Simulation summary

Crystal	Symmetry	System	Functional	Remark	Result	lab value
Pt₂Sc₄Zn	#166	substitutional Zr impurity at the Sc site (11-fold site), site fraction 1/16	HSE06	-	density of states within about 0.4 eV of the Fermi level 0.512 states/eV per atom	-
Co₂GaNb₂Sb	#122	-	SevenNet-l3i5+D3(BJ) (machine-learned potential)	-	shear modulus (Hill average) 39.81 GPa; Young's modulus (Hill average) 111.1 GPa; elastic constant C11 263.3 GPa; elastic constant C12 132.0 GPa; elastic constant C13 135.0 GPa; elastic constant C33 262.8 GPa	-
La₈P₄S₃	#12	neutral S vacancy (site 1 of 2), 30-atom host supercell	r2SCAN	-	density of states within about 0.4 eV of the Fermi level 0.627 states/eV per atom	-
AsMg₂SbSe₆	#146	-	PET-OMAD-S+D3(BJ) (machine-learned potential)	-	bulk modulus 35 GPa	-
SrAu2SnSe4	I222	(100) surface, 10.2 Å film	PBEsol	-	surface energy 0.64 J/m²	-
Pb₄SSe₃(0 1 0)	#12	10.7 Å thick	HISS	-	ionization energy 4.97 eV	-
Co₅Fe	#65	-	PBEsol	-	magnetic moment 1.75 μB per atom	-
Mo₂S₇Ta₂Te	#156	-	HSE12s	-	density of states within about 0.4 eV of the Fermi level 0.324 states/eV per atom	-
BrI₂La(0 1 0)	#11	11.4 Å thick	r2SCAN+D4	-	calculated band gap 2.53 eV	-
CaFe₂PSi	-	(100) surface slab, approximately 8 Å thick, with Ba on the outermost Ca sites	r2SCAN	doubtful: the cell isn't fully relaxed	calculated band gap 0.00 eV	-
m-HfO₂	-	substitutional Mg impurity at the Hf site, doped with 12.5% magnesium	EV93	-	net spin moment of the cell 1.999 μB; largest spin moment on one atom 0.472 μB	-
Ta2WMoO11	R3m	sheet, 2 layers	LDA	doubtful	ionization energy 9.19 eV	-
Cr₄HfNb	#216	substitutional Mn impurity at the Cr site, site fraction 1/16	r2SCAN	-	substitution energy -0.05 eV	-
ScHfP2	I41/amd	Mo substituting for Hf, 1 in 8	MS-PBEl	-	density of states within about 0.4 eV of the Fermi level 0.309 states/eV per atom	-
thortveitite-type In2Ge2O7	C2/m	Fe substituting for In, 1 in 8	DD-r2SCANH	-	calculated widest gap near the Fermi level 5.331 eV; calculated gap between filled and empty levels 5.331 eV; net spin moment of the cell 5 μB; largest spin moment on one atom 4.339 μB	undoped In2Ge2O7 (C2/m): band gap 4.43 eV
Z-phase CrNNb	-	neutral interstitial B, 24-atom cell, chemical potentials of the pure elements	MACE-MPA-0 (machine-learned potential)	-	formation energy 0.94 eV	-
C₃N₂NbTi₄	#166	substitutional vanadium impurity at the Ti site (site 1 of 2), site fraction 1/16	PBEsol	-	substitution energy 1.27 eV	-
stannite CdCu₂GeTe₄	-	substitutional Mn impurity at the Cu site, site fraction 1/8	r2SCAN	-	lattice constant a 6.222 Å; lattice constant c 12.09 Å; mean distance from the doped site to its 4 nearest neighbours 2.705 Å; change in volume per atom 2.031 %	-
As₂Ga₃In₂P₃	#160	neutral Ga vacancy (site 3 of 3), 40-atom host supercell	r2SCAN+D3(BJ)-ATM	-	calculated widest gap near the Fermi level 0.738 eV; calculated gap between filled and empty levels 0.000 eV	-
HgZnSSe	P2221	(110) surface, 16.3 Å film	HSE06	-	electron affinity 4.40 eV	-
AlGaS₄Zn	#82	substitutional Bi impurity at the Zn site, site fraction 1/5	LDA	-	net spin moment of the cell 1 μB; largest spin moment on one atom 0.665 μB	-
weberite F₇FeNa₂Ni	-	-	EV93	not the ground state	largest spin moment on one atom 4.189 μB	ordered moment 4.93 μB (for Fe, 4.2 K, neutron powder diffraction)
GeTe	R-3m	sheet, 3 layers	LDA	-	density of states within about 0.2 eV of the Fermi level 0.054 states/eV per atom	-
CdMgTe₆Zn₄	#8	-	WC	-	calculated band gap 1.00 eV	-